{"compound": "Ti₃Cr₃C₄", "space_group": "P3m1", "method": "DFT (PBEsol)", "E_form [eV atom⁻¹]": -0.26}
{"compound": "Ag7Cd", "space_group": "Fmmm", "method": "r2SCAN meta-GGA", "E_form [eV atom⁻¹]": -0.03}
{"compound": "arsenic(II) sulfide (AsS)", "space_group": "F4̄3m", "method": "r2SCAN meta-GGA", "remark": "doubtful: it includes the strain energy of another functional's geometry", "E_form [eV atom⁻¹]": 0.59, "observed": "As4S4 (P21/c): formation enthalpy = -138.1 kJ/mol (298.15 K, derived from fluorine bomb calorimetry)"}
{"compound": "Na₃ClI₂", "space_group": "Imm2", "method": "HSE06 hybrid DFT", "E_form [eV atom⁻¹]": -1.55}
{"compound": "Sr₃Y₄O₉", "space_group": "R3", "method": "optB88-vdW", "remark": "doubtful: it includes the strain energy of another functional's geometry", "E_form [eV atom⁻¹]": -3.72}
{"compound": "La₄SnSbTe₂", "space_group": "P2/m", "method": "HSE06 hybrid DFT", "E_form [eV atom⁻¹]": -1.58}
{"compound": "ScInN₂", "space_group": "R3̄m", "method": "DFT-LDA", "remark": "doubtful: it includes the strain energy of another functional's geometry", "E_form [eV atom⁻¹]": -1.11}
{"compound": "RuNiCu9Al", "space_group": "P3m1", "method": "HSE06 hybrid DFT", "remark": "doubtful: it includes the strain energy of another functional's geometry", "E_form [eV atom⁻¹]": 0.10}
{"compound": "Hf₂Zr₂NbN₅", "space_group": "R3̄m", "method": "HSE06 hybrid DFT", "E_form [eV atom⁻¹]": -1.67}
{"compound": "CoNi₃Se₄", "space_group": "P4̄3m", "method": "BLYP", "remark": "doubtful: it includes the strain energy of another functional's geometry", "E_form [eV atom⁻¹]": -0.08}
{"compound": "Na₂AlF₅", "space_group": "Immm", "method": "PET-MAD-S 1.6 (machine-learned potential)", "E_form [eV atom⁻¹]": -3.50}
{"compound": "diarsenic tritelluride (As₂Te₃)", "space_group": "C2/m", "method": "vdW-DF2", "remark": "doubtful: a label or description may not fit the structure that was computed", "E_form [eV atom⁻¹]": 0.04, "observed": "As2Te3 (monoclinic, C2/m): formation enthalpy = -37.7 kJ/mol, or -0.0781 eV/atom (298.15 K)"}